Task: estimate the HSE06 result for LaCuSnSe3 in P21/m.
Answer: calculated direct band gap 1.77 eV, calculated band gap with SOC 1.47 eV and calculated minimum direct band gap with spin-orbit coupling 1.75 eV

Q: What does HSE06 give for ordered KIn1.5Ga0.5Br3 in C2/m?
A: The calculated direct band gap is 2.65 eV and the calculated band gap with SOC is 2.60 eV.

As measured, LaTaON2 (alloy, Imma) has a band gap of 2.0 eV (optical measurement). As measured, LaTaON2 (C2/m) has a band gap of 1.99 eV (powder, diffuse reflectance).
Task: estimate the HSE06 result for LaTaON2 in P1.
Answer: calculated direct band gap 2.27 eV, calculated band gap with SOC 2.24 eV and calculated minimum direct band gap with spin-orbit coupling 2.24 eV

Q: What does r²SCAN+rVV10 give for Cs2GeP2 in Ibam?
A: The calculated direct band gap is 1.88 eV.

Task: estimate the HSE06 result for UAg2Na2Te4 in C2/m.
Answer: calculated direct band gap 1.27 eV

Measurements on MgTe (F-43m) find a band gap of 3.6 eV. Measurements on MgTe (phase not stated) find a band gap of 3.49 eV.
Task: estimate the HSE06 result for magnesium telluride (MgTe) in R-3m.
Answer: calculated direct band gap 3.36 eV, calculated band gap with SOC 3.16 eV and calculated minimum direct band gap with spin-orbit coupling 3.18 eV

Task: estimate the HSE06 result for Cs4GeTe6 in P2_1/c.
Answer: calculated direct band gap 1.68 eV, calculated band gap with SOC 1.60 eV and calculated minimum direct band gap with spin-orbit coupling 1.60 eV

Q: What does HSE06 give for LaSr2F7 in P3m1?
A: The calculated direct band gap is 8.59 eV and the calculated band gap with SOC is 8.50 eV.

Task: estimate the r2SCAN result for AuIn5S8 in F-43m.
Answer: calculated direct band gap 0.28 eV and calculated band gap with SOC 0.09 eV

Task: estimate the HSE06 result for NpPtSr2O6 in C2/m.
Answer: calculated direct band gap 2.29 eV

Q: What does HSE06 give for Pd2SI2 in I4_1/amd?
A: The calculated direct band gap is 2.00 eV, the calculated band gap with SOC is 1.57 eV and the calculated minimum direct band gap with spin-orbit coupling is 1.96 eV.

Task: estimate the HSE06 result for AuAg4F5 in Immm.
Answer: calculated direct band gap 0.92 eV